- zinc-blende AlAs in F-43m, -2% biaxial strain in the (001) plane: GFN1-xTB (tight binding) atomic volume 21 A^3/atom; vs measured: unstrained AlAs (F-43m): volume = 22.67 Å³/atom (diffraction)
- W3S5Se in Cm, #8, +3% (001) biaxial strain: PET-OMat-S+D3(BJ) (machine-learned potential) atomic volume 19 A^3/atom
- InB2AlP4 in Amm2, #38, +2% uniaxial deformation along [001]: PBE atomic volume 17 A^3/atom
- ordered AgI0.75Cl0.25 in Pm-3m, #221: PET-MAD-S 1.6+D3(BJ) (machine-learned potential) atomic volume 27 A^3/atom
- 1T-HfS2 in P-3m1, #164: PBE+D3(BJ) atomic volume 22 A^3/atom
- Ru3Ir2Co in P-3m1, #164: PBEsol atomic volume 13 A^3/atom
- InGaSe2 in I222: PBEsol atomic volume 24 A^3/atom
- ordered Ga0.75In0.25Sb in P-43m, #215: revPBE atomic volume 33 A^3/atom
- Ge2Ga2Te5 in P-3m1, #164, -1.2% (0001) biaxial strain: r2SCAN+rVV10 atomic volume 26 A^3/atom
- In3Ga2BN6 in P3m1, #156, under 5 GPa: PET-OMAD-S (machine-learned potential) atomic volume 12 A^3/atom
- CaMnAsBr in Pmm2, #25: PBEsol (remark: not the ground state) atomic volume 23 A^3/atom
- SnSi5Ge6 in Pm, -0.8% uniaxial strain along [100]: GFN1-xTB (tight binding) atomic volume 24 A^3/atom